Calculated properties

Calculations on LuTi2Al4 (space group I4/mmm) with r2SCAN+SOC yield an electronic density of states near the Fermi level (within about 0.4 eV) of 0.828 states/eV per atom.
With r2SCAN, we obtain for ordered Si₀.₁₂₅Ge₀.₈₇₅ (space group R3) an electronic density of states near the Fermi level (within about 0.4 eV) of 0.176 states/eV per atom, a highest zone-center phonon frequency of the computed cell of 351.4 1/cm and a ΔE_mix vs. Ia-3 Si and Ia-3 Ge of 6.836 meV/atom.
Calculations on Ta₂NbPt₃Al₆ (space group Cmmm) with HSE06 yield an electronic density of states near the Fermi level (within about 0.4 eV) of 0.358 states/eV per atom and a highest zone-center phonon frequency of the computed cell of 346.3 1/cm.
Calculations on DyPtSb (space group F-43m) with MS0 yield an electronic density of states near the Fermi level (within about 0.4 eV) of 1.476 states/eV per atom, a spin polarisation in the vicinity of the Fermi level of -89.65 % and a maximum local spin moment of 4.697 μ_B.
With PBEsol, we obtain for Ba₂SrLaO₄ (space group C2/m) an electronic density of states near the Fermi level (within about 0.4 eV) of 0.225 states/eV per atom, a G_VRH of 48.93 GPa, a Hill Young's modulus EH of 125.1 GPa, a highest zone-center phonon frequency of the computed cell of 372.6 1/cm, a mixing energy relative to Ba₃LaO₄ and Sr₃LaO₄ in the C2/m structure of -8.823 meV/atom and a Poisson's ratio (Voigt–Reuss–Hill average) of 0.278.
With TM, we obtain for Pd₂Si (space group I4/mmm) an electronic density of states near the Fermi level (within about 0.4 eV) of 0.459 states/eV per atom.
Calculations on Ti₂ZnAl₃ (space group P6₃/mmc) (in the unit cell of Sc₂ZnAl₃) with r2SCAN yield an electronic density of states near the Fermi level (within about 0.4 eV) of 0.661 states/eV per atom.
Calculations on LaAgAuSi₂ (space group F222) with MS0 yield an electronic density of states near the Fermi level (within about 0.4 eV) of 0.239 states/eV per atom and a mixing energy relative to LaAg₂Si₂ and LaAu₂Si₂ in the I4/mmm structure of -12.40 meV/atom.
With r2SCAN, we obtain for CsCl-type FeAl an electronic density of states near the Fermi level (within about 0.4 eV) of 1.030 states/eV per atom, a spin polarisation in the vicinity of the Fermi level of -79.49 % and a maximum local spin moment of 0.857 μ_B. Experimentally, FeAl (Pm-3m) has an ordered moment of 0 μB (for Fe).
With PBEsol, we obtain for SrMgScPt₂ (space group F222) an electronic density of states near the Fermi level (within about 0.4 eV) of 0.502 states/eV per atom.
With LDA+SOC, we obtain for MnCu (space group P4/mmm) an electronic density of states near the Fermi level (within about 0.4 eV) of 0.830 states/eV per atom, a maximum local spin moment of 3.116 μ_B and a largest magnitude of the atomic orbital moment μL of 0.021 μ_B.
Calculations on Pt₂Pd₂Ag (space group C2/m) with r2SCAN+SOC yield an electronic density of states near the Fermi level (within about 0.4 eV) of 1.274 states/eV per atom.
Calculations on Sr2NiZnN (space group P4/mmm) with PBEsol yield an electronic density of states near the Fermi level (within about 0.4 eV) of 0.684 states/eV per atom.
Calculations on rock-salt GaTe (space group Fm-3m) with HSE06 yield an electronic density of states near the Fermi level (within about 0.4 eV) of 0.388 states/eV per atom.
Calculations on Hf2TiV3In2C2 (space group Fmmm) with r2SCAN yield an electronic density of states near the Fermi level (within about 0.4 eV) of 0.724 states/eV per atom and a highest zone-center phonon frequency of the computed cell of 668.4 1/cm.
Calculations on Ti5Cd (space group P2/m) with r2SCAN yield an electronic density of states near the Fermi level (within about 0.4 eV) of 1.242 states/eV per atom and a highest zone-center phonon frequency of the computed cell of 267.3 1/cm.